First-principles data

| formula | space group | system | theory | remark | volume [Å³ per atom] | expt. |
|---|---|---|---|---|---|---|
| trigonal ZnHgO$_{2}$ | P3m1 | 10 GPa | revPBE | - | 13.7 | - |
| vacancy-ordered double perovskite PtCs$_{2}$Br$_{6}$ | - | - | DFT-PBEsol | - | 33.3 | - |
| monoclinic Ni$_{3}$CoGe$_{2}$Si$_{2}$ | Pm | under biaxial strain of +0.8% in the (010) plane | PET-OMat-S (machine-learned potential) | - | 12.8 | - |
| tetragonal Ru$_{2}$YSi$_{2}$ | I4/mmm | - | RPBE | - | 17.1 | - |
| GaP | - | uniaxial strain ∥ [110]: +2% | DFT-PBEsol | - | 20.4 | unstrained GaP (F-43m): volume 20.24 Å³/atom (diffraction) |
| cubic ZnHf | Pm$\bar{3}$m | - | DFT-r2SCAN | - | 17.7 | - |
| tetragonal ZnCaO$_{2}$ | P$\bar{4}$m2 | - | rigid-ion Morse (force field) | doubtful: it relaxed to a cell whose proportions differ from the given one's by over 8% | 12.6 | - |
| tetragonal ZrBa$_{2}$Te$_{4}$ | I4/mmm | under biaxial strain of -1.6% in the (001) plane | DFT-PBE | - | 38.8 | - |
| trigonal InScN$_{2}$ | P3m1 | under biaxial strain of -3% in the (0001) plane | DFT-PBE | - | 14.9 | - |
| chalcopyrite GaCuSe$_{2}$ | - | uniaxial strain ∥ [001]: -0.5% | DFT-PBEsol | - | 21.4 | unstrained GaCuSe2 (I-42d): volume 21.76 Å³/atom (293 K, diffraction) |
| cubic In$_{2}$Fe$_{21}$P$_{6}$ | Fm$\bar{3}$m | - | DFT-PBE | - | 12.3 | - |
| trigonal MoWSe$_{3}$Te | P3m1 | 3 GPa | PBE+D3(BJ) | - | 19.8 | - |
| Ga4Sb3As | Amm2 | at 1.5 GPa | DFT-PBE | - | 27.6 | - |
| cubic GeO$_{2}$ | Fm$\bar{3}$m | - | rigid-ion Morse (force field) | - | 8.9 | GeO2 (P42/mnm): volume 9.22 Å³/atom (diffraction) |
| TaNb4N5 | Cm | +3% biaxial strain in the (001) plane | DFT-r2SCAN | - | 11.3 | - |
| K2AuF4 | C2/m | - | optB88-vdW | - | 17.2 | - |